DFT results

Calculations on Mo2TiSiC4 (space group P3m1) with PET-MAD-S 1.6 (machine-learned potential) yield a G_Hill of 64.21 GPa, an E_Hill of 173.5 GPa, an elastic constant C11 of 280.9 GPa, an elastic constant C12 of 118.5 GPa, an elastic constant C13 of 163.6 GPa and an elastic constant C33 of 309.1 GPa.
Calculations on Mg2SnTe4 (space group I-42m) with DFT (PBEsol) yield an elastic constant C13 of 20.35 GPa, an elastic constant C33 of 33.02 GPa, an elastic constant C44 of 16.36 GPa, a νH of 0.298, an isotropic aggregate VP of 2.642 km/s and a polycrystalline shear wave velocity of 1.417 km/s.
Calculations on Cd2ZnO2Cl2 (space group C2/m) with r2SCAN meta-GGA yield a CBM effective mass of 0.26 m0.
With HSE06 hybrid DFT, we obtain for cubic Ba2BiTaO6 (space group Fm-3m) (external pressure of 10 GPa) a unit cell dimension a of 8.417 Å, a density of 8.471 g/cc, an average nearest-neighbour interatomic distance of 2.190 Å, a shortest center-to-vertex distance in the Ta coordination polyhedron of 1.955 Å, a first-shell Ta bond distance (max.) of 1.955 Å and a ΔV/V0 of -5.972 %.
Calculations on CuAgSb2S4 (space group Pmn21) with r2SCAN meta-GGA yield a calculated smallest direct gap of 0.992 eV.
With r2SCAN meta-GGA, we obtain for CuSn2 (space group Fm-3m) an isotropic aggregate VP of 3.435 km/s, a polycrystalline shear wave velocity of 1.296 km/s and a Debye temperature ΘD from the average sound velocity of 155.9 K.
With DFT-LDA, we obtain for W2TiTe6 (space group P-6m2) (remark: doubtful: it includes the strain energy of another functional's geometry) a heat of formation of -0.23 eV per atom.
Calculations on FrKMnF5 (space group Pmmm) with M05-2X yield a max. atomic spin moment ms of 3.738 Bohr magnetons.
With B1WC, we obtain for Se3S (space group C2) (0% unlike-species pairs, C2 ordering) a calculated band-gap energy of 2.54 eV.
Calculations on Pb3GeS4 (space group Pmn21) with HSE06 hybrid DFT yield an atomic volume of 26.3 Å^3/atom.
With mBEEF, we obtain for VRuCoCd (space group P4mm) an atomic volume of 14.0 Å^3/atom.
Calculations on KFeTa2O6 (space group Fm-3m) with r2SCAN meta-GGA (remark: not the ground state; doubtful: the run may have ended in a false, metastable or unconverged electronic or spin state) yield a density of states within about 0.2 eV of the Fermi energy of 0.655 states/eV per atom, a spin polarisation in the vicinity of the Fermi level of -74.60 % and a max. atomic spin moment ms of 3.284 Bohr magnetons.
With DFT (PBEsol), we obtain for AlGa3Ge4O14 (space group P1) an atomic volume of 12.0 Å^3/atom.
With PBEsol+DMFT, we obtain for RhCo2Ni8 (space group C2/m) (-1.6% equibiaxial strain in (010)) a calculated band-gap energy of 0.00 eV.
Calculations on Pb3SSeTe (space group Imm2) with GW (G0W0@r²SCAN) yield a calculated smallest direct gap of 0.778 eV.
Calculations on YCuHf2N4 (space group Cmcm) with r2SCAN meta-GGA (remark: doubtful: it includes the strain energy of another functional's geometry) yield a heat of formation of -1.61 eV per atom.
Calculations on C2H12Ga2N2 (space group P21/c) (external pressure of 1 GPa) with HSE12s yield a calculated smallest direct gap of 6.060 eV.
With PET-MAD-S 1.6 (machine-learned potential), we obtain for Y6As5S (space group C2/m) an atomic volume of 24.1 Å^3/atom.
Calculations on Ta3Si (space group I-4) with DFT (PBEsol) yield a K0 of 220 GPa.
Calculations on SiO2 (space group P6222) with DFT-LDA yield an atomic volume of 13.5 Å^3/atom. In experiments on SiO2 (P6222), the volume is 13.23 Å³/atom (diffraction).
With MACE-MPA-0 (machine-learned potential), we obtain for Ti7CoCu8 (space group Pmm2) (+3% [001] uniaxial strain, lateral dimensions fixed) a strain energy Es of 6.483 meV atom⁻¹ and a tension-positive uniaxial stress of 4.688 GPa.
With rev-vdW-DF2, we obtain for Y2TaNbSi2 (space group P-4m2) a heat of formation of -0.63 eV per atom.
Calculations on Sr2AgSb (space group Fm-3m) with PET-OMat-S (machine-learned potential) yield a lowest zone-center optical phonon frequency (negative if imaginary) of 63.71 cm^-1.
Calculations on rhombohedral BiAlO3 (space group R3c) (-0.5% biaxial strain in the (11-20) plane) with HSE06 hybrid DFT yield a calculated band-gap energy of 4.14 eV.
With HSE06 hybrid DFT, we obtain for Hf6CSb (space group R-3) a density of states within about 0.2 eV of the Fermi energy of 0.305 states/eV per atom.
With DFT (PBEsol), we obtain for SrZnAsH (space group R-3m) (lattice parameters set to CaZnAsH values) a harmonic average of the effective mass of holes over crystal directions of 0.255 m0.
With MVS, we obtain for NpRu2Si2 (space group I4/mmm) a density of states within about 0.2 eV of the Fermi energy of 0.877 states/eV per atom, a spin polarisation in the vicinity of the Fermi level of 50.32 % and a max. atomic spin moment ms of 3.335 Bohr magnetons. In the lab, NpRu2Si2 (I4/mmm) shows an ordered moment of 1.5 μB (for Np).
Calculations on YbI2 (space group Pnnm) with r²SCANh (remark: 4f levels left out) yield a calculated band-gap energy of 4.72 eV.
Calculations on PtSnSe3 (space group C2/m) ([100], [010] shear strain component = +3.6%) with rev-vdW-DF2 yield a calculated band-gap energy of 0.50 eV.
Calculations on PbCd2SnS4 (space group Pmmm) with r2SCAN meta-GGA yield an atomic volume of 22.9 Å^3/atom.
With r2SCAN meta-GGA, we obtain for Ag3P11 (space group Cm) (-4.5% biaxial strain in the (001) plane) a unit cell dimension a of 12.44 Å, a b lattice parameter of 7.233 Å, a unit-cell edge length c of 6.757 Å, a density of 4.062 g/cc, an average nearest-neighbour interatomic distance of 2.229 Å and a shortest center-to-vertex distance in the Ag coordination polyhedron of 2.444 Å. As measured, unstrained Ag3P11 (monoclinic, Cm) has a density of 3.88 g/cm³ (X-ray density, X-ray diffraction).
Calculations on HgB2GeO6 (space group R-3) (-2.25% biaxial strain in the (11-20) plane) with r2SCAN meta-GGA yield a harmonic average of the effective mass of holes over crystal directions of 1.737 m0, a strain energy Es of 9.672 meV atom⁻¹ and a mean in-plane stress σ∥ (positive = tensile) of -6.732 GPa.